We ran r²SCAN+SOC on LuAuOSe (Cmme) (remark: doubtful) and found that its m_h* (harmonic average over directions) is 0.236 m_e.

We ran r2SCAN on β-Mg2V2O7 (-3% biaxial strain in the (010) plane, other dimensions held) and found that its total (electronic + ionic) dielectric constant is 10.6. Measurements on unstrained Mg2V2O7 (P-1) find a static permittivity of 10.5 (polycrystal, microwave dielectric measurement).

When CaCuPtSi2 (I-4m2) is calculated with PBEsol, the C33 is 205.4 GPa, the C44 is 62.13 GPa, the ν_H is 0.309, the polycrystalline longitudinal sound velocity is 5.123 km s⁻¹, the polycrystalline transverse sound velocity is 2.693 km s⁻¹ and the Debye temperature from elastic constants is 352.4 K.

When InGe2 (C2/m) is calculated with r2SCAN, the lowest optical phonon frequency at Γ (imaginary shown as negative) is 17.83 cm^-1.

When TiNbSi2 (Pmc21) is calculated with PET-OMat-S (machine-learned potential), the mean atomic volume is 15.2 Å³ per atom.

We ran r2SCAN on MgSnPAs (I212121) and found that its theoretical energy band gap is 1.37 eV.

When VMnGa2 (F-43m) (on the lattice of VMnAl2) is calculated with PBEsol, the lowest optical phonon frequency at Γ (imaginary shown as negative) is 143.2 cm^-1.

When CdIn2Se4 (I-42m) is calculated with PBEsol, the theoretical energy band gap is 0.69 eV. When CdIn2Se4 (α, P-42m) is measured, the band gap is 1.48 eV (indirect, optical absorption).

When HfO2 (Pca21) (at 10 GPa) is calculated with r2SCAN, the lowest optical phonon frequency at Γ (imaginary shown as negative) is 137.3 cm^-1, the directionally averaged lattice thermal conductivity κ_L at 300 K is 17.67 W/(m·K) and the direction-averaged lattice contribution to the thermal conductivity at 300 K with every element isotopically pure is 17.75 W/(m·K). In experiments on HfO2 (monoclinic, P21/c) at ambient pressure, the thermal conductivity is 1.14 W/(m K).

We ran PBEsol on TaWMo2N4 (P-3m1) (at 3 GPa) and found that its mean atomic volume is 10.0 Å³ per atom.

We ran WC on VPt5 (Cmmm) and found that its net magnetic moment μ is 0.11 μ_B/atom.

When ScRhPtPd (Pmmm) is calculated with LDA, the formation enthalpy is -0.84 eV atom⁻¹.

We ran PBEsol on KGeAs (P63mc) and found that its formation enthalpy is -0.31 eV atom⁻¹.

When La2CoSn (R3m) (+0.8% biaxial strain in the (11-20) plane) is calculated with LDA, the mean atomic volume is 24.6 Å³ per atom.

We ran HSE06 on BeMg2Zn2Te5 (R3m) (-1.2% uniaxial strain along [1-100]) and found that its theoretical energy band gap is 2.63 eV.

When YHfNbO6 (P-31c) is calculated with SevenNet-0 (machine-learned potential), the lowest optical phonon frequency at Γ (imaginary shown as negative) is 56.98 cm^-1.